Calculated properties

[r²SCAN] trigonal CdHgSe₂ (P3m1, No. 156): formation energy = -0.49 eV/atom
[HSE06] monoclinic CaNaAuGeS₄ (C2, No. 5): theoretical band gap = 2.64 eV
[LDA] monoclinic WAlO₄ (C2/m, No. 12), (100)-plane biaxial strain: +2% (remark: doubtful): electron effective mass = 2.06 m_e
[HSE06] monoclinic KLiZnO₂ (C2/m, No. 12), +2.4% strain applied along the [001] axis: theoretical smallest direct gap = 3.910 eV
[GAM] monoclinic C₂₆H₁₀F₄S₄ (P2₁/c, No. 14), pressure: 2 GPa (remark: doubtful: the k-points may have missed a band edge, or a crossing of bands): hole mass (harmonic mean over directions) = 4.511 m_e
[RS-DDH] rhombohedral NiO (R-3m, No. 166) (remark: doubtful: the step to a band edge, which was taken from another method's bands, may not hold here): theoretical band gap = 2.85 eV [expt.: band gap = 4.0 eV (powder, O K-edge x-ray emission and absorption)]
[r2SCAN+D3(BJ)] monoclinic AlBiO₃ (C2/m, No. 12), (001)-plane biaxial strain: +2% (remark: doubtful): hole mass (harmonic mean over directions) = 2.428 m_e
[WC] hexagonal SrLiSb (P6₃/mmc, No. 194): formation energy = -1.04 eV/atom
[HSE06] Ba2CaS3 (P-3m1): theoretical smallest direct gap = 3.438 eV
[vdW-DF] ReSnTeS2Se (Cm), +3% biaxial strain in the (010) plane: density of states within about 0.4 eV of the Fermi level = 0.405 states/eV per atom
[MN12-SX] Ge2S3H2 (R-3), -0.75% biaxial strain in the (0001) plane: theoretical smallest direct gap = 3.291 eV
[r²SCAN] trigonal BaIrSiO₆ (P312, No. 149): volume = 13.9 Å³/atom
[LDA] AgZnF3 (Pm-3m): volume = 11.8 Å³/atom [expt.: volume = 11.77 Å³/atom (diffraction)]
[PET-OMat-S (machine-learned potential)] monoclinic HfAl₃C₂N₂ (C2/m, No. 12): shear modulus (Hill average) = 102.0 GPa, Young's modulus (Hill average) = 261.3 GPa, Poisson's ratio (Hill average) = 0.281, longitudinal speed of sound in a polycrystal = 7.337 km/s, transverse speed of sound in a polycrystal = 4.050 km/s, elastic Debye temperature = 615.6 K
[TM] trigonal Ca₂YSe₃ (P-3m1, No. 164): formation energy = -2.02 eV/atom
[PBEsol] orthorhombic YScGaN₃ (Imm2, No. 44): formation energy = -1.28 eV/atom
[PBEsol] orthorhombic YPd (Cmcm, No. 63): transverse speed of sound in a polycrystal = 2.004 km/s, elastic Debye temperature = 240.9 K
[PBEsol+SOC] tetragonal RuCuZn₂ (P4/mmm, No. 123): density of states within about 0.2 eV of the Fermi level = 0.404 states/eV per atom, mean Fermi velocity = 4.393 10⁵ m/s
[r²SCAN] rhombohedral VZrCN (R3m, No. 160): density of states within about 0.2 eV of the Fermi level = 0.440 states/eV per atom, mean Fermi velocity = 4.073 10⁵ m/s
[PBEsol] rhombohedral CaReF₆ (R-3m, No. 166): largest spin moment on one atom = 1.681 μB
[r²SCAN] MgZnSnO4 (Cm): formation energy = -2.11 eV/atom
[r²SCAN] hexagonal Y₃RhAgPdGa₃ (P-6, No. 174), +1.5% strain applied along the [11-20] axis: lattice constant a = 7.369 Å, lattice constant c = 3.774 Å, density = 7.359 g/cm³, mean distance to the nearest neighbour = 2.761 Å, shortest distance from Pd to its first shell of neighbours = 2.817 Å, longest distance from Pd to its first shell of neighbours = 2.904 Å
[GFN1-xTB (tight binding)] tetragonal Al₅As₄Sb (I-4, No. 82): lowest optical phonon at the zone centre (negative if imaginary) = 64.99 cm⁻¹
[PBEsol] rhombohedral Ga₄C₃ (R-3m, No. 166), at the lattice parameters of Al₄C₃: elastic constant C33 = 391.7 GPa, elastic constant C44 = 103.5 GPa, Poisson's ratio (Hill average) = 0.256, longitudinal speed of sound in a polycrystal = 7.366 km/s, transverse speed of sound in a polycrystal = 4.219 km/s, elastic Debye temperature = 618.5 K
[TM] orthorhombic CdHgSSe (Pmm2, No. 25) (remark: doubtful: it includes the strain energy of another functional's geometry): formation energy = -0.32 eV/atom
[rev-vdW-DF2] NaHS (P4/nmm): formation energy = -0.74 eV/atom [expt.: NaHS (R-3m): formation enthalpy = -56.76 kcal/mol]
[r²SCAN] orthorhombic Sc₂Sn₃ (Immm, No. 71): theoretical band gap = 0.00 eV
[PBEsol] Cr2Fe (Cmcm): theoretical band gap = 0.00 eV
[PBEsol] monoclinic Li₄CdN₂ (C2/m, No. 12), (0001) biaxial strain, ε_∥ = +2.4%, ε_⊥ = 0 (remark: doubtful): electron effective mass = 0.62 m_e
[TM] monoclinic SnGeSTe (Pm, No. 6), -1.5% strain applied along the [010] axis: hole mass (harmonic mean over directions) = 0.302 m_e
[r²SCAN] monoclinic Zn₂Al₂N₂SO (Pm, No. 6), at the lattice parameters of Zn₂Ga₂N₂SO: electron effective mass = 0.26 m_e
[PBEsol] tetragonal Mg₅NiIn (P4/mmm, No. 123): lowest optical phonon at the zone centre (negative if imaginary) = 105.8 cm⁻¹